Q: What does r²SCAN give for tetragonal CaAgK2F6 in P4/mmm?
A: The largest spin moment within a sphere is 0.54 μB.

Task: estimate the r2SCAN+rVV10 result for monoclinic TiY2Te4 in C2/m.
Answer: largest spin moment within a sphere 1.39 μB

Q: What does r2SCAN+U+rVV10 give for orthorhombic NiPNO5 in Pmn21?
A: The largest spin moment within a sphere is 1.66 μB and the best other order less best altermagnet is -0.7 meV per magnetic atom.

Task: estimate the r2SCAN+rVV10 result for CsNpTiTe5 in Pmma.
Answer: largest spin moment within a sphere 3.68 μB

Q: What does r2SCAN+U give for triclinic AgNiO4 in P-1?
A: The largest spin moment within a sphere is 1.62 μB.

Q: What does r2SCAN+rVV10 give for RbGdS2 in R-3m?
A: The largest spin moment within a sphere is 6.97 μB.

When KCrF3 (C2/m) is measured, the ordered moment is 3.34 μB (for Cr, at 10 K, by neutron diffraction, on a polycrystal).
Q: What does r2SCAN+U give for tetragonal perovskite potassium chromium trifluoride?
A: The largest spin moment within a sphere is 3.10 μB and the best other order less best altermagnet is -38 meV per magnetic atom.

Task: estimate the r²SCAN result for Sc2MnFeGe2 in Ibam.
Answer: largest spin moment within a sphere 3.56 μB

Q: What does r²SCAN give for tetragonal Fe4Zr4Si7 in I4/mmm?
A: The largest spin moment within a sphere is 1.73 μB and the best other order less best altermagnet is -21 meV per magnetic atom.

Task: estimate the r2SCAN+U result for CoB4O7 in Cmcm.
Answer: largest spin moment within a sphere 2.61 μB

Task: estimate the r²SCAN result for hexagonal Mn2Ge in P63/mmc.
Answer: largest spin moment within a sphere 3.69 μB and best other order less best altermagnet -183 meV per magnetic atom

Q: What does r2SCAN+U give for Li3UO4 in I4/mmm?
A: The largest spin moment within a sphere is 0.84 μB.

Q: What does r2SCAN+rVV10 give for monoclinic Pu2NpRb3Te6 in C2/m?
A: The largest spin moment within a sphere is 4.99 μB.

As measured, Sr3Fe2O5 (Immm) has an ordered moment of 2.76 μB (for Fe, at 1.4 K, by neutron diffraction, on a powder).
Q: What does r2SCAN+U give for Sr3Fe2O5 in Cmmm?
A: The largest spin moment within a sphere is 3.37 μB.

Q: What does r²SCAN give for tetragonal ZnIr5Ti2B2 in P4/mbm?
A: The largest spin moment within a sphere is 0.34 μB and the best other order less best altermagnet is -3.6 meV per magnetic atom.

Q: What does r²SCAN give for Mg2FeIr5B2 in P4/mbm?
A: The largest spin moment within a sphere is 3.26 μB and the best other order less best altermagnet is -19 meV per magnetic atom.

Q: What does r²SCAN give for orthorhombic Co2ScB4 in Immm?
A: The largest spin moment within a sphere is 0.85 μB.

Task: estimate the r²SCAN result for monoclinic ZnCu4Ni3 in C2/m.
Answer: largest spin moment within a sphere 0.30 μB

Task: estimate the r²SCAN result for tetragonal Zn2Au4Ce in I4/mmm.
Answer: largest spin moment within a sphere 0.92 μB

Q: What does r²SCAN give for orthorhombic OsRb3O5 in Cmcm?
A: The largest spin moment within a sphere is 0.34 μB.

Q: What does r²SCAN give for cubic Ni16Mn6Si7 in Fm-3m?
A: The largest spin moment within a sphere is 3.91 μB and the best other order less best altermagnet is -32 meV per magnetic atom.

Q: What does r²SCAN give for rhombohedral Sn2V3Ti3 in R32?
A: The largest spin moment within a sphere is 1.52 μB.

Task: estimate the r2SCAN+U result for Ca3Mn2W2O12 in P1.
Answer: largest spin moment within a sphere 3.28 μB

Q: What does r²SCAN give for Ba2MnNbS6 in Fm-3m?
A: The largest spin moment within a sphere is 3.75 μB.